Calculated properties

ordered In0.25Al0.75Sb [#121], neutral vacancy on the Al sublattice (V_Al) (site 1 of 2), cell size N_atoms = 32 | HSE06 | computed largest eigenvalue gap in the neighborhood of the Fermi level 1.145 eV | computed electronic gap between occupied and empty levels 0.000 eV
potassium sodium gallium iodide K2NaGaI4 [#10], Se substitutional on I (Se_I) (next to 2 Ga, 3 K and 1 Na), 25% Se doping | r2SCAN (remark: doubtful) | computed largest eigenvalue gap in the neighborhood of the Fermi level 0.348 eV
Zn5SSe2Te2 [Cm] | AM05 | computed largest eigenvalue gap in the neighborhood of the Fermi level 1.007 eV | computed electronic gap between occupied and empty levels 1.007 eV
Hg6SSe5 [#8], neutral vacancy on the Se sublattice (V_Se) (site 4 of 5), cell size N_atoms = 24 | HSEsol | computed largest eigenvalue gap in the neighborhood of the Fermi level 0.513 eV | computed electronic gap between occupied and empty levels 0.513 eV
magnesium cadmium zinc sulfide Mg2CdZnS4 [#121], Sb substitutional on Cd (Sb_Cd), substitution level 1/5 | r2SCAN+D3(BJ)-ATM | computed largest eigenvalue gap in the neighborhood of the Fermi level 1.119 eV | computed electronic gap between occupied and empty levels 0.757 eV
delafossite LaCuO2 [#166], Bi substitutional on Cu (Bi_Cu), substitution level 1/8 | DD-RSH-CAM (remark: doubtful: the run may have ended in a false, metastable or unconverged electronic or spin state) | computed largest eigenvalue gap in the neighborhood of the Fermi level 0.709 eV | computed electronic gap between occupied and empty levels 0.709 eV
In3Al3B2N8 [#35], Cd substitutional on In (Cd_In) (site 2 of 2), substitution level 1/6 | r2SCAN | computed largest eigenvalue gap in the neighborhood of the Fermi level 1.179 eV | computed electronic gap between occupied and empty levels 0.000 eV
Sn3Ge3Se2Te4 [#1] | r2SCAN+rVV10 | computed largest eigenvalue gap in the neighborhood of the Fermi level 0.440 eV | computed electronic gap between occupied and empty levels 0.440 eV
ordered Ta0.5Nb1.5O5 [#1] | HSE06 | computed largest eigenvalue gap in the neighborhood of the Fermi level 3.823 eV | computed electronic gap between occupied and empty levels 3.823 eV
barium calcium cadmium antimonide BaCaCdSb2 [#36], Hg substitutional on Cd (Hg_Cd), substitution level 1/6 | MVS | computed largest eigenvalue gap in the neighborhood of the Fermi level 0.907 eV | computed electronic gap between occupied and empty levels 0.907 eV
rubidium lanthanum bismuth selenide Rb2LaBiSe4 [#10], neutral Bi antisite on the La site (Bi_La), cell size N_atoms = 32 | HSE06 | computed largest eigenvalue gap in the neighborhood of the Fermi level 2.261 eV | computed electronic gap between occupied and empty levels 2.261 eV
SrCaNI [#160] | DD-r2SCANH | computed largest eigenvalue gap in the neighborhood of the Fermi level 3.755 eV | computed electronic gap between occupied and empty levels 3.755 eV
tetragonal SrHfO3 [I4/mcm] | HSE06 | computed largest eigenvalue gap in the neighborhood of the Fermi level 5.698 eV | computed electronic gap between occupied and empty levels 5.698 eV; vs measured: SrHfO3 (cubic perovskite, Pm-3m): band gap = 6.1 eV
lutetium zirconium oxide Lu4Zr3O12 [#2], neutral Zr antisite on the Lu site (Zr_Lu) (site 1 of 2), cell size N_atoms = 38 | PBE0 | computed largest eigenvalue gap in the neighborhood of the Fermi level 4.544 eV | computed electronic gap between occupied and empty levels 2.000 eV | total spin moment per cell 1 Bohr magnetons | maximum local spin moment 0.284 Bohr magnetons
Li2ClBr [I-42d], I substituting for Cl, 1 in 8 | HSE06 | computed largest eigenvalue gap in the neighborhood of the Fermi level 5.717 eV | computed electronic gap between occupied and empty levels 5.717 eV
H2MnAsO5 [#15], neutral vacancy on the H sublattice (V_H), cell size N_atoms = 36 | vdW-DF2 (remark: not the ground state) | computed largest eigenvalue gap in the neighborhood of the Fermi level 0.555 eV | computed electronic gap between occupied and empty levels 0.555 eV
beryllium cadmium telluride BeCd4Te5 [#8], Se substitutional on Te (Se_Te) (next to 1 Be), substitution level 1/15 | HSE06 | computed largest eigenvalue gap in the neighborhood of the Fermi level 1.718 eV | computed electronic gap between occupied and empty levels 1.718 eV
scheelite-type BaWO4 [#88], Se substitutional on O (Se_O), 6.25% Se doping | r2SCAN (remark: doubtful: the cell isn't fully relaxed) | computed largest eigenvalue gap in the neighborhood of the Fermi level 3.482 eV | computed electronic gap between occupied and empty levels 3.482 eV
m-LaNbO4, Mo substitutional on La (Mo_La), substitution level 1/4 | HSE06 (remark: doubtful) | computed largest eigenvalue gap in the neighborhood of the Fermi level 2.650 eV; vs measured: undoped LaNbO4 (monoclinic fergusonite, C2/c): band gap = 4.35 eV (powder, UV-vis diffuse reflectance)
Zr12Si4O31F [#8] | GW (G0W0 from r2SCAN) | computed largest eigenvalue gap in the neighborhood of the Fermi level 4.471 eV | computed electronic gap between occupied and empty levels 0.974 eV
Li4Ca2MgSi2N6 [C2/m], In substituting for Si, 1 in 4 | SCAN | computed largest eigenvalue gap in the neighborhood of the Fermi level 3.215 eV | computed electronic gap between occupied and empty levels 0.000 eV
AlSeO4F [P-1], neutral O vacancy (site 1 of 4), 28-atom cell | HISS | computed largest eigenvalue gap in the neighborhood of the Fermi level 5.905 eV | computed electronic gap between occupied and empty levels 5.905 eV
magnesium tin zinc oxide MgSn4ZnO6, freestanding sheet | LDA+U | computed largest eigenvalue gap in the neighborhood of the Fermi level 2.277 eV | computed electronic gap between occupied and empty levels 2.277 eV
cubic AlSb, W substitutional on Al (W_Al), substitution level 1/27 | HSE06+SOC (remark: doubtful) | computed largest eigenvalue gap in the neighborhood of the Fermi level 0.742 eV | computed electronic gap between occupied and empty levels 0.742 eV; vs measured: undoped AlSb (F-43m): band gap = 1.62 eV (300 K)
WMo3S7Te [#6], Nb substitutional on Mo (Nb_Mo) (site 2 of 3), substitution level 1/12 | HSE06+D3(BJ) | computed largest eigenvalue gap in the neighborhood of the Fermi level 0.581 eV | computed electronic gap between occupied and empty levels 0.000 eV
Ga5AlSb6 [Pm], neutral Al interstitial, 24-atom cell | HSE06 | computed largest eigenvalue gap in the neighborhood of the Fermi level 0.623 eV | computed electronic gap between occupied and empty levels 0.000 eV
CuNO3 [#167], Cd substitutional on Cu (Cd_Cu), substitution level 1/8 | WC | computed largest eigenvalue gap in the neighborhood of the Fermi level 0.243 eV | computed electronic gap between occupied and empty levels 0.000 eV
Mg3Cd5S6Se2 [#8], neutral vacancy on the S sublattice (V_S) (site 6 of 6), cell size N_atoms = 32 | HSE06 | computed largest eigenvalue gap in the neighborhood of the Fermi level 2.111 eV | computed electronic gap between occupied and empty levels 2.111 eV
In5GaAs6 [P3m1] | HSE06 | computed largest eigenvalue gap in the neighborhood of the Fermi level 0.312 eV | computed electronic gap between occupied and empty levels 0.312 eV
lanthanum selenide La2Se3 [#11] | HSE06 | computed largest eigenvalue gap in the neighborhood of the Fermi level 1.481 eV | computed electronic gap between occupied and empty levels 1.481 eV; vs measured: La2Se3 (I-43d): band gap = 2.3 eV
SrAuO2 [C2/m], N substituting for O (4-fold site), 1 in 12 | r2SCAN | computed largest eigenvalue gap in the neighborhood of the Fermi level 1.226 eV | computed electronic gap between occupied and empty levels 1.226 eV
ordered In0.125Al0.875N [#8], neutral interstitial In (In_i), cell size N_atoms = 32 | HSE06 | computed largest eigenvalue gap in the neighborhood of the Fermi level 1.933 eV | computed electronic gap between occupied and empty levels 0.000 eV